DFT results

## Cd1 Sn3 Te4 (P4/mmm, #123)
r2SCAN meta-GGA results
remark: without LO-TO splitting
highest zone-center phonon: 114 cm-1

## α-MoCl₃ (C2/m, #12)
r2SCAN meta-GGA results
largest spin moment on one atom: 1.867 μB

## delafossite AgAlO₂ (R3̄m, #166)
HSE06 hybrid DFT results
computed band gap: 2.8 eV
observed: optical gap 3.6 eV (powder, diffuse reflectance)

## Ba2 H2 S1 (I4/mmm, #139)
r2SCAN meta-GGA results
lowest optical phonon at the zone centre (negative if imaginary): 69.26 cm⁻¹